First-principles data

We ran HSE06 on orthorhombic Sr₂CuO₂F₂ (#69) and found that its calculated E_gap is 0.0 eV.

When the (110) surface of monoclinic Ge₃Si (#11) (10.1 Å slab, dangling bonds saturated with H) is calculated with HLE17, the EA is 4.5 eV.

When a S dopant on a Se site (6-fold site) in trigonal Nb₆SnSe₈ (#147) (site fraction 1/16) is calculated with PBEsol, the substitution energy is -0.7 eV.

We ran mBEEF on hexagonal TaMoSi (#189) and found that its DOS within ~0.4 eV of EF is 0.374 states/eV per atom.

We ran HSE06 on a Sn dopant on a Hf site in cubic Ti₃HfCN₃ (#221) (site fraction 1/4) and found that its DOS within ~0.4 eV of EF is 0.313 states/eV per atom.

When the (100) surface of tetragonal GaAl₄N₅ (#82) (t_film = 10.4 Å) is calculated with LDA, the ionisation energy is 6.0 eV.

When triclinic Bi₄YIn₃O₁₂ (#1) is calculated with rSCAN (remark: doubtful: it includes the strain energy of another functional's geometry), the formation energy from the elements is -1.8 eV per atom.

When monoclinic SrCa₃S₂Cl₄ (#6) is calculated with rVV10, the calculated E_gap is 3.5 eV.

When an Au dopant on a Mg site in orthorhombic Mg₂InSbN₄ (#31) (site fraction 1/8) is calculated with HSE06, the calculated HOMO-LUMO gap is 0.984 eV, the net magnetic moment of the simulation cell (spin only) is 1 Bohr magnetons and the max. atomic spin moment ms is 0.313 Bohr magnetons.

In experiments on Al2O3 (phase not stated), the mean surface energy is 0.9 J/m². We ran HSE06 on the (001) surface of monoclinic alumina (#14) (t_film = 10.1 Å) and found that its surface formation energy is 1.3 J m-2.

We ran AM05 on the (101̄0) surface of hexagonal CaPtSn (#189) (t_film = 19.1 Å) and found that its vacuum work function is 2.4 eV.

When the (100) surface of Cs2HgClBr3 (Immm) (13.6 Å film) is calculated with BEEF-vdW, the calculated E_gap is 1.3 eV.

We ran PET-OMat-S (machine-learned potential) on Mg substituting for Zn (next to 4 Ir and 6 Zn) in SrIr5Zn7 (C2) (1 in 14) and found that its substitution energy is 0.1 eV.

Experimentally, bulk ZnSe (F-43m) has a band gap of 2.8 eV (0 K). When the (112̄0) surface of rhombohedral zinc selenide (#160) (t_film = 6.0 Å) is calculated with PBEsol, the calculated minimum direct energy gap is 2.218 eV.

As measured, WMoS2Se2 (alloy, P63/mmc) has an optical gap of 1.74 eV (nanostructure, UV-Vis absorbance). We ran HSE12 on orthorhombic WMoS₂Se₂ (#26) and found that its calculated minimum direct energy gap is 2.030 eV and its hole eff. mass (directional harmonic avg.) is 0.743 m₀.

We ran HSE06 on the (112̄0) surface of rhombohedral Sc₄NiCu₂Ga (#166) (t_film = 4.5 Å) and found that its calculated E_gap is 0.0 eV.